Q: What does DFT-r2SCAN give for the (10-13) surface of Zr2NiAs2 (space group P63/mmc) (no spin)?
A: The E_vac − EF is 4.12 eV.

Task: estimate the DFT-r2SCAN result for the (112) facet of W2FeB2 (space group Immm).
Answer: surface formation energy 3.15 J/m²

Task: estimate the the study of doping limits (r2SCAN+rVV10, against HSE06's band edges) result for Cu2Ga2Te3S (space group C2).
Answer: n-type Fermi-level pinning position below the conduction band edge 0.721 eV and p-type pinning energy relative to the VBM -0.32 eV

Q: What does the study of adsorption in HSE06 (starting from r2SCAN's structures) give for the (103) facet of TiNiCu (space group I4mm) (remark: on one of two sides that nearly tie)?
A: The HSE06 ΔE_ads(O) is -2.96 eV and the difference in adsorption energies (N minus O) at the HSE06 level is 0.41 eV.

Q: What does DFT-PBEsol give for CaNi4B (space group P6/mmm)?
A: The E_f is -0.32 eV atom⁻¹.

Task: estimate the DFT-HSE06 result for CsZnScS3 (space group Cmcm).
Answer: calculated lowest direct bandgap 3.24 eV

Q: What does DFT-r2SCAN give for the (110) facet of gallium(III) telluride (space group Cc) (remark: may be polar)?
A: The surface formation energy is 0.41 J/m².

Task: estimate the DFT-r2SCAN result for Y6CuBi2 (space group P-62m) (NSP calculation).
Answer: average volume per atom 28.4 Å^3/atom

Q: What does DFT-r2SCAN give for thortveitite-type magnesium pyroarsenate (space group C2/m)?
A: The high-frequency dielectric constant ε∞ (r2SCAN) is 2.97.

Task: estimate the DFT-r2SCAN result for Hf4N5 (space group I4/m).
Answer: E_f -1.88 eV atom⁻¹

Q: What does DFT-r2SCAN give for Ti2TaMo2 (space group R-3m)?
A: The rigidity modulus is 65 GPa and the E-modulus is 175 GPa.

Task: estimate the r2SCAN+rVV10 result for LiAgGa2 (space group P4/mmm).
Answer: average volume per atom 15.7 Å^3/atom

Q: What does DFT-r2SCAN give for CeTh2O6 (space group Immm)?
A: The depth of the hole polaron level is 0.94 eV and the EST (hole) is 0.222 eV.

Task: estimate the r2SCAN+rVV10 result for CrSI (space group Pmmn).
Answer: mass density 4.56 g/cm³, E_compound − E_competing phases 11 meV per atom and atomization energy per atom 3.62 eV atom⁻¹

Task: estimate the r2SCAN+U (on a learned potential's structures, which DFT didn't relax again where its forces were small, with any size correction from that potential's own relaxations) result for rhombohedral bismuth ferrite (space group R3c) (remark: here with no correction for the supercell's size).
Answer: interstitial Cu migration barrier along the lowest-energy path 0.827 eV

Q: What does DFT-r2SCAN give for Ba3SiS5 (space group Pnma)?
A: The rigidity modulus is 23 GPa and the E-modulus is 58 GPa.

Task: estimate the DFT-r2SCAN result for Magnéli phase Ti6O11.
Answer: rigidity modulus 93 GPa and E-modulus 243 GPa

Q: What does DFT-r2SCAN give for the (001) surface of Cu2HgSnTe4 (space group I-42m)?
A: The surface formation energy is 0.29 J/m².

Q: What does the study of adsorption in HSE06 (starting from r2SCAN's structures) give for the (201) facet of Nb4O5 (space group P42/nmc)?
A: The HSE06 ΔE_ads(H) is -0.945 eV.

Task: estimate the r2SCAN+rVV10 result for PtTe (space group P42/m).
Answer: proportion of the equilibrium crystal habit covered by {001} faces 0.0 %

Q: What does DFT-r2SCAN give for the (001) facet of Cs2Zn3SnP4 (space group Ibam)?
A: The ionization potential is 1.65 eV.

Measurements on Y3GaO6 (Cmc21) find a band gap of 5.49 eV (powder, UV-visible absorption).
Task: estimate the an optimally tuned hybrid with spin-orbit coupling result for Y3GaO6 (space group Cmc21).
Answer: calculated bandgap energy 6.31 eV

Task: estimate the HSE06+D3 result for Ga3Al(NO2)4(NO3)16 (space group I-4) (no spin).
Answer: mass density 2.24 g/cm³

Q: What does DFT-r2SCAN give for V_{O}^0 in RuIrO4 (space group Cmmm)?
A: The change in net spin moment caused by a single vacancy is 0.05 μ_B.